Simulation summary

[r²SCAN] monoclinic GePdY2 [#11]: energy of formation = -0.98 eV per atom
[r²SCAN] CsNaTc2O8 [R-3m]: nearest neighbours (Tc–O) = 1.71 Å, nearest neighbours (Na–O) = 2.52 Å, nearest neighbours (Cs–O) = 3.00 Å
[r2SCAN+rVV10] tetragonal Br2ClIn2Tl [#139]: mean Bader basin volume (Tl) = 33.2 Å³, mean Bader basin volume (In) = 30.8 Å³, mean Bader basin volume (Br) = 38.2 Å³, mean Bader basin volume (Cl) = 33.5 Å³
[r2SCAN+rVV10] monoclinic Al2Ba2Sb4Sr [#12]: electrons per atom (filled shells, Ba 5p) = 6.0, band centre from the valence band top (filled shells, Ba 5p) = -14.11 eV, electrons per atom (filled shells, Al 3p) = 2.0, electrons per atom (filled shells, Sb 5s) = 1.6, band centre from the valence band top (filled shells, Sb 5s) = -9.04 eV, electrons per atom (filled shells, Sb 5p) = 4.3
[r2SCAN+U] triclinic Ba3Mo2O18P4 [#2]: gap slope with pressure = -13.9 meV/GPa, theoretical gap slope with log volume = 0.65 eV, theoretical least direct gap slope with log volume = 0.59 eV, log moment slope with log volume = 0.07, hydrostatic bulk modulus = 46.8 GPa
[r²SCAN] hexagonal Ni6PtSb [#187]: permittivity at 633 nm (ε1) = -9.8, permittivity at 633 nm (ε2) = 22
[r2SCAN+rVV10] tetragonal Ag5Cl8Na [#82]: states at the Fermi level = 0.72 per eV per atom
[r²SCAN] orthorhombic AuS2ScSeSn [#63]: distance to the next valence band = 0.15 eV
[r²SCAN] trigonal Al4In2O9 [#165]: bulk over shear modulus = 2.04, longitudinal sound speed = 8.25 km/s, transverse sound speed = 4.49 km/s, mean sound speed = 5.01 km/s, Debye temperature = 696 K, minimum lattice thermal conductivity = 2.1 W/(m K)
[r²SCAN] monoclinic Mg8PdRh2 [#12]: energy of formation = -0.37 eV per atom
[r²SCAN] tetragonal IrY4 [#87], Ir-193 Mossbauer data: isomer shift against Ir metal (Ir) = 2.13 mm/s
[r2SCAN+rVV10] monoclinic HSe2Sn [#6]: electrons per atom (filled shells, Sn 5s) = 1.6, band centre from the valence band top (filled shells, Sn 5s) = -6.68 eV, electrons per atom (filled shells, Sn 5p) = 1.9, electrons per atom (filled shells, H 1s) = 0.7, band centre from the valence band top (filled shells, H 1s) = -5.96 eV, electrons per atom (filled shells, Se 4p) = 4.4
[r2SCAN+rVV10] orthorhombic CsCuPuS3 [#63]: elastic constant (C11) = 90.1 GPa, elastic constant (C12) = 20.3 GPa, elastic constant (C13) = 13.4 GPa, elastic constant (C22) = 47.0 GPa, elastic constant (C23) = 18.4 GPa, elastic constant (C33) = 116 GPa
[r²SCAN] Na3Eu(CO3)3 [Ama2]: electron density of states mass = 7.8 m_e, effective density of conduction states at 300 K = 5.4e+20 per cm³, distance to the next conduction band of its spin = 0.00 eV, distance to the conduction bottom of the other spin = 3.99 eV, hole mass = 7.6 m_e, hole density of states mass = 3.7 m_e
[HSE06] monoclinic CeCs2Se4Th [#10]: theoretical band gap = 0.00 eV
[HSE06] C8H13CuN5O7 [P-1]: theoretical band gap = 3.66 eV
[HSE06] monoclinic CeCs2Pa2Se6 [#12]: theoretical band gap = 0.00 eV
[r2SCAN+U] monoclinic AcAsCoO6 [#5]: field gradient Vzz (Co) = -13.8 ×10²¹ V/m², field gradient's asymmetry (Co) = 0.51, quadrupole coupling size (Co) = 140 MHz, highest NQR line (Co) = 29.3 MHz, field gradient Vzz (Ac) = -40.8 ×10²¹ V/m², field gradient's asymmetry (Ac) = 0.05
[r2SCAN+U] KCrF3 [P4/mmm]: largest spin moment within a sphere = 3.12 μB [experimental value: KCrF3 (monoclinic perovskite (I112/m), C2/m): ordered moment = 3.34 μB (for Cr, 10 K, neutron powder diffraction)]
[HSE06] monoclinic Ba2CaCuF14Fe2 [#15]: sizes of the largest moments within atomic spheres (Fe) = 4.09 μB, sizes of the largest moments within atomic spheres (Cu) = 0.81 μB, sizes of the largest moments within atomic spheres (F) = 0.11 μB
[r2SCAN+rVV10] RbNa2Te2 [P21/m]: mean Bader basin volume (Rb) = 33.2 Å³, mean Bader basin volume (Na) = 11.1 Å³, mean Bader basin volume (Te) = 62.0 Å³
[r²SCAN] FeRh2Se4 [C2/m]: mean Bader charge (Fe) = 0.98 e, mean Bader charge (Rh) = 0.31 e, mean Bader charge (Se) = -0.40 e
[r²SCAN] monoclinic C6Cs2FeN6Rb [#14]: mean Bader charge (Cs) = 0.91 e, mean Bader charge (Rb) = 0.90 e, mean Bader charge (Fe) = 1.22 e, mean Bader charge (C) = 0.82 e, mean Bader charge (N) = -1.47 e
[r²SCAN] hexagonal C3GaNb2Ti2 [#194]: nearest neighbours (Ti–C) = 2.11 Å, nearest neighbours (Nb–C) = 2.23 Å, nearest neighbours (Ti–Ga) = 2.80 Å